DFT results

| crystal | symmetry | case | functional | result | experiment |
|---|---|---|---|---|---|
| Sr2GaSbO6 | P4/mbm | - | HSE06@PBE | calculated band gap Eg 2.38 eV | Sr2GaSbO6 (B-site ordered tetragonal double perovskite, I4/m): band gap = 3.83 eV (powder, 300 K, diffuse reflectance) |
| Ag-Cu-Ga compound AgCu2Ga | F-43m | on the lattice of AgCu2Al | r²SCAN | D(E) averaged from about 0.2 eV below to about 0.2 eV above EF 0.254 states/eV per atom; ⟨vF⟩ 12.77 10⁵ m/s | - |
| tin sulfide SnS2 | - | sheet, +4% uniaxial strain along a shortest lattice vector | PBEsol0 | calculated smallest direct gap 3.331 eV | - |
| Li-Ag-Al compound LiAg2Al | Pm-3m | - | PET-MAD-S 1.6 (machine-learned potential) | G_VRH 33.34 GPa; E_VRH 86.68 GPa; largest normal-mode wavenumber at the simulation cell's Brillouin-zone center 381.6 cm-1; total-energy difference E − E(ordered Fm-3m) 47.27 meV/atom; Poisson's ratio νH in the Hill approximation 0.300 | - |
| ordered YSc0.5In0.5N2 | P2/m | - | r²SCAN | mean atomic volume 13.4 Å^3/atom | - |
| HfZrS4 | - | sheet, +1.5% biaxial strain in its plane | PBE | ionization potential 6.46 eV | - |
| CaMgGe | F-43m | -3% biaxial strain in the (111) plane | PBEsol | a-axis length 6.635 Å; calculated density 3.123 g/cm³; average nearest-neighbour interatomic distance 2.835 Å; smallest first-neighbour distance of magnesium 2.822 Å; longest Mg bond length in the first coordination shell 3.021 Å; strain perpendicular to the (111) plane 2.426 % | - |
| Ni-Cu compound NiCu | P-6m2 | -3% biaxial strain in the (0001) plane | MEAM (force field) | mean atomic volume 10.8 Å^3/atom | - |